Within HSE06@PBE, Ge2 Hf1 N8 Si3 (Pm) is found to have a calculated VBM–CBM gap of 4.02 eV.
Within LAK, ordered Mg0.5Zn0.5Se (Cm) (+0.8% biaxial strain parallel to (100)) is found to have a calculated VBM–CBM gap of 2.96 eV.
Zn2SSe (P3m1) (+3% biaxial strain in the (0001) plane) was studied in LDA, where its calculated VBM–CBM gap equals 1.28 eV.
Rh (Fm-3m) (at 3 GPa) was studied in LAK, where its calculated VBM–CBM gap equals 0.00 eV. In the lab, Rh (Fm-3m) at ambient pressure shows a band gap of 0 eV (a metal, no gap).